When Na4CrO5 (I4) is calculated with r2SCAN+U, the net magnetic moment μ is 0.00 μB per atom.

We ran r2SCAN on CaMg2N2 (P-3m1) and found that its net magnetic moment μ is 0.00 μB per atom.

We ran r2SCAN on Ag2MgGeO4 (I-4) and found that its net magnetic moment μ is 0.00 μB per atom.

When Sc0.5Nb0.5Fe2 (alloy, P63/mmc) is measured, the saturation moment per atom is 0.1433 μB (4 K, magnetometry). We ran r2SCAN on ScNbFe4 (F-43m) and found that its net magnetic moment μ is 1.19 μB per atom.

When CuMn2O5 (C2/c) is calculated with r2SCAN+U, the net magnetic moment μ is 0.62 μB per atom.

When orthorhombic CaZrO3 (Pnma) is calculated with r2SCAN, the net magnetic moment μ is 0.00 μB per atom.

When Mn2CoRhAs2 (Pm) is calculated with r2SCAN, the net magnetic moment μ is 1.11 μB per atom.

We ran r2SCAN on rock-salt RbF and found that its net magnetic moment μ is 0.00 μB per atom.

We ran r2SCAN on SrAgF4 (I4/mcm) (remark: the magnetic order is undecided) and found that its net magnetic moment μ is 0.17 μB per atom.

When BaCa2O3 (P-3m1) is calculated with r2SCAN, the net magnetic moment μ is 0.00 μB per atom.

When LT-TiPtGe is calculated with r2SCAN+rVV10, the net magnetic moment μ is 0.00 μB per atom.

When ZnMnTi2O6 (R-3) is calculated with r2SCAN+U, the net magnetic moment μ is 0.00 μB per atom.

We ran r2SCAN on HfZrSb (Pnma) and found that its net magnetic moment μ is 0.00 μB per atom.

When Mn8Si2B3 (Pmmn) is calculated with r2SCAN (remark: the magnetic order is undecided), the net magnetic moment μ is 0.00 μB per atom.

When ilmenite NaSbO3 (R-3) is calculated with r2SCAN, the net magnetic moment μ is 0.00 μB per atom.

We ran r2SCAN+rVV10 on ZnInPSe (R3m) and found that its net magnetic moment μ is 0.00 μB per atom.

When Sr2(CN2)F2 (P-3m1) is calculated with r2SCAN+rVV10, the net magnetic moment μ is 0.00 μB per atom.

We ran r2SCAN+rVV10 on CdIn4As4Se (R3m) and found that its net magnetic moment μ is 0.00 μB per atom.

We ran r2SCAN on Mn2Rh (Cmcm) and found that its net magnetic moment μ is 0.00 μB per atom.

We ran r2SCAN on Mn3Co4Ge6 (Cmm2) and found that its net magnetic moment μ is 0.80 μB per atom.

We ran r2SCAN on Hf6ON (R-3) and found that its net magnetic moment μ is 0.00 μB per atom.

We ran r2SCAN on BaAu3Sb (P4/nmm) and found that its net magnetic moment μ is 0.00 μB per atom.

We ran r2SCAN on AlCrF6 (Fm-3m) (remark: the magnetic order is undecided) and found that its net magnetic moment μ is 0.38 μB per atom.

When HgSbAs (R3m) is calculated with rev-vdW-DF2, the net magnetic moment μ is 0.00 μB per atom.